Task: estimate the PBEsol+D3(BJ) result for rhombohedral ordered MgS0.5Se0.5 (space group R-3m).
Answer: computed smallest direct gap 2.795 eV

Q: What does DFT (PBE) give for trigonal ordered Sn0.25Ge0.25Si0.5O2 (space group P3)?
A: The computed smallest direct gap is 3.314 eV.

Q: What does HSE06@PBE give for orthorhombic Li2HgGeO4 (space group C2221) (+3% [010] uniaxial strain, lateral dimensions fixed)?
A: The computed smallest direct gap is 2.956 eV.

Task: estimate the PBE0@PBE result for a freestanding sheet of GeSb2SeTe3 (uniaxial strain εxx = -1%, x ∥ shortest lattice vector) (remark: doubtful: the step to a band edge, which was taken from another method's bands, may not hold here).
Answer: computed smallest direct gap 1.669 eV

Task: estimate the PBE+D3(BJ) result for α-Li2O (+1% (111) biaxial strain).
Answer: computed smallest direct gap 5.596 eV

Task: estimate the DFT-LDA result for monoclinic ordered Sn0.5Ge0.5Te (space group Cm).
Answer: computed smallest direct gap 0.337 eV

Q: What does HSE06@PBE give for h-BN (+1.5% biaxial strain in (0001), no Poisson relaxation)?
A: The computed smallest direct gap is 4.673 eV.
Experiment gives BN (hexagonal (h-BN), P63/mmc) a smallest direct gap of 6.4 eV (film, 300 K, photocurrent spectroscopy).

Task: estimate the HSE06@PBE result for monoclinic ZrCl4 (space group P2/c) (4 GPa).
Answer: computed smallest direct gap 4.764 eV

Q: What does HSE06@PBE give for a freestanding sheet of Hf2ZrS3Se3 (uniaxial strain εxx = +1%, x ∥ shortest lattice vector)?
A: The computed smallest direct gap is 1.795 eV.

Q: What does DFT (PBE) give for orthorhombic Ba2SrHfTi2O9 (space group Cmmm) (-1% (001) biaxial strain)?
A: The computed smallest direct gap is 2.214 eV.

Q: What does MS2 give for orthorhombic SnSrZr2O6 (space group Cmmm)?
A: The computed smallest direct gap is 2.402 eV.

Task: estimate the WC result for MoWO6 (space group P4mm).
Answer: computed smallest direct gap 0.173 eV